At the r2SCAN meta-GGA level, orthorhombic Mn3N (No. 63) shows a magnetic moment per atom of 0.8 μB per atom. At the r2SCAN meta-GGA level, avicennite (O3Tl2) shows a magnetic moment per atom of 0.0 μB per atom. At the r2SCAN meta-GGA level, C15 Al2Y shows a magnetic moment per atom of 0.0 μB per atom. At the r2SCAN meta-GGA level, orthorhombic O4PdTe (No. 65) shows a magnetic moment per atom of 0.0 μB per atom. According to r2SCAN meta-GGA, monoclinic LiO2Sb (No. 15) has a magnetic moment per atom of 0.0 μB per atom. According to r2SCAN meta-GGA, triclinic Ba8Hf6O21 (No. 1) has a magnetic moment per atom of 0.0 μB per atom. According to HSE06 hybrid DFT, Zn5SbO7F (P213) has a magnetic moment per atom of 0.0 μB per atom. At the r2SCAN meta-GGA level, monoclinic La2O12Te3 (No. 15) shows a magnetic moment per atom of 0.0 μB per atom. At the r2SCAN+rVV10 level, Li2InGaTe2Se2 (C2) shows a magnetic moment per atom of 0.0 μB per atom. In experiments on CoPt (P4/mmm), the net moment is 1.2 μB/atom. According to r2SCAN meta-GGA, L10 CoPt (No. 123) has a magnetic moment per atom of 1.2 μB per atom. According to r2SCAN+U, Ba4Sr2Mg2MnZrMo2O18 (Immm) has a magnetic moment per atom of 0.0 μB per atom. According to r2SCAN+rVV10, Cs2Te2 (Cmmm) has a magnetic moment per atom of 0.0 μB per atom. According to r2SCAN meta-GGA, rhombohedral Ba3Bi4O12Pb (No. 148) has a magnetic moment per atom of 0.0 μB per atom. According to r2SCAN+D4, trigonal Ge2La5Se2 (No. 164) (remark: the magnetic order is undecided) has a magnetic moment per atom of 0.2 μB per atom. According to r2SCAN meta-GGA, orthorhombic Au2Cd3Hg2Rh2 (No. 65) has a magnetic moment per atom of 0.0 μB per atom. At the r2SCAN+U level, monoclinic Ni3O8V2 (No. 14) shows a magnetic moment per atom of 0.0 μB per atom. According to r2SCAN meta-GGA, trigonal AgPt8 (No. 162) has a magnetic moment per atom of 0.0 μB per atom. According to r2SCAN meta-GGA, ullmannite-type PdSbTe has a magnetic moment per atom of 0.0 μB per atom. According to r2SCAN+D4, Bi2Po3 (C2/m) has a magnetic moment per atom of 0.0 μB per atom. According to r2SCAN meta-GGA, orthorhombic ErGe3Ni (No. 65) (remark: 4f moments left out) has a magnetic moment per atom of 0.0 μB per atom. At the r2SCAN meta-GGA level, CsLaCo2Ni2Ge4 (P-4m2) shows a magnetic moment per atom of 0.0 μB per atom. According to r2SCAN meta-GGA, orthorhombic AsCaFe2N (No. 63) has a magnetic moment per atom of 0.0 μB per atom. According to r2SCAN meta-GGA, tetragonal Al8Nb3Ti (No. 123) (remark: the magnetic order is undecided) has a magnetic moment per atom of 0.0 μB per atom. According to r2SCAN meta-GGA, cubic IrMnRuSi (No. 216) has a magnetic moment per atom of 0.0 μB per atom.